Calculated properties

r²SCAN run on Ag₈ZrHf [C2/m, monoclinic], uniaxial [100] strain of +3.6% finished: volume = 18.2 Å³ per atom
PET-OMat-S (machine-learned potential) run on Cd₃Nb₄ [I4/mmm, tetragonal] finished: volume = 20.1 Å³ per atom
r²SCAN+rVV10 run on Re₂Ti₂S₃Te₅ [P3m1, trigonal] finished: volume = 23.4 Å³ per atom
PET-MAD-S 1.6 (machine-learned potential) run on HfTiN₂ [R3̄m, rhombohedral], at 6 GPa finished: volume = 10.4 Å³ per atom
GGA-PBEsol run on Pt₃V [Pm3̄m, cubic], at 3 GPa finished: volume = 14.3 Å³ per atom [experimental value: Pt3V (Pm-3m) at ambient pressure: volume 14.49 Å³/atom (diffraction)]
MACE-MPA-0 (machine-learned potential) run on SnGe₂SiO₈ [Cmmm, orthorhombic], uniaxial [010] strain of -0.8% finished: volume = 9.9 Å³ per atom
r²SCAN run on PdMoNb₆ [Cmmm, orthorhombic] finished: volume = 17.3 Å³ per atom
SevenNet-0+D3(BJ) (machine-learned potential) run on Lu2InGaC2O2 [P3m1] finished: volume = 14.0 Å³ per atom